First-principles data

compound & symmetry & system & functional & remark & result & expt. \\
\hline
tetragonal Sr₂HfTiO₆ (strontium hafnium titanium oxide) & I4/m & - & PBEsol & doubtful & hole mass (harmonic mean over directions) 1.797 m_e & - \\
tetragonal Cd₄S₂TeSe & I4̄2m & - & LDA & - & hole mass (harmonic mean over directions) 0.187 m_e; shear modulus (Hill average) 15.58 GPa; Young's modulus (Hill average) 43.03 GPa; highest zone-centre vibration of the computed cell 284.6 cm⁻¹; Poisson's ratio (Hill average) 0.381; longitudinal speed of sound in a polycrystal 3.825 km/s & - \\
hexagonal Na₃I₂Br & P6̄m2 & - & r2SCAN+D4 & - & hole mass (harmonic mean over directions) 0.883 m_e & - \\
tetragonal Cs₂SnCl₆ (cesium tin chloride) & I4/mmm & - & r2SCAN & doubtful & hole mass (harmonic mean over directions) 2.044 m_e & - \\
WSeTe & P-3m1 & sheet, 2 layers & LDA & doubtful & hole mass (harmonic mean over directions) 1.318 m_e & - \\
monoclinic MgSn₃O₄ (magnesium tin oxide) & P2₁/m & - & PBEsol & - & hole mass (harmonic mean over directions) 6.223 m_e & - \\
AlInSc3N5 & Imm2 & - & optB88-vdW & - & hole mass (harmonic mean over directions) 0.472 m_e & - \\
monoclinic NbOBrI & C2 & - & PBE+D3(BJ) & doubtful & hole mass (harmonic mean over directions) 4.118 m_e & - \\
monoclinic ordered In₁.₅Al₀.₅O₃ & Cm & - & LDA & doubtful & hole mass (harmonic mean over directions) 3.523 m_e & - \\
3R-WS2 & R3m & - & r2SCAN+rVV10 & - & hole mass (harmonic mean over directions) 0.591 m_e & WS2 (single layer, P63/mmc): hole mass 0.4 m_e (monolayer, film, 110 K, ARPES) \\
monoclinic Al₅InGa₂Te₃Se₅ & Pm & - & r2SCAN+D3(BJ) & - & hole mass (harmonic mean over directions) 0.398 m_e; energy of mixing from In6Ga2Te3Se5 and Al6Ga2Te3Se5 in the Pm structure -5.333 meV/atom & - \\
Sc2TiSiO7 & Cm & - & PBEsol & doubtful & hole mass (harmonic mean over directions) 4.769 m_e & - \\